Computed values

| Crystal | Space group | System | Method | Remark | Result | experiment |
|---|---|---|---|---|---|---|
| MgI2O6 | P3, trigonal | neutral Vac_{O} center (next to 1 I and 1 Mg), 27 atoms per supercell, pure elements as reference | MACE-MPA-0+D3(BJ) (machine-learned potential) | - | E_f 2.12 eV | - |
| KBiPb | Imma, orthorhombic | - | vdW-DF-cx | doubtful: the cell and its end members may not have kept one structure | energy relative to the composition-weighted average of KBi2 and KPb2 in their Fd-3m forms -6.893 meV/atom | - |
| MgCdAl3GaO8 | R3m, rhombohedral | - | DFT-PBEsol | - | energy relative to the composition-weighted average of MgCdGa4O8 and MgCdAl4O8 in their F-43m forms 3.416 meV/atom | - |
| NaI (sodium iodide) | Fm-3m, cubic | - | vdW-DF-cx | - | mean atomic volume 33.8 Å³/atom | volume 33.90 Å³/atom (diffraction) |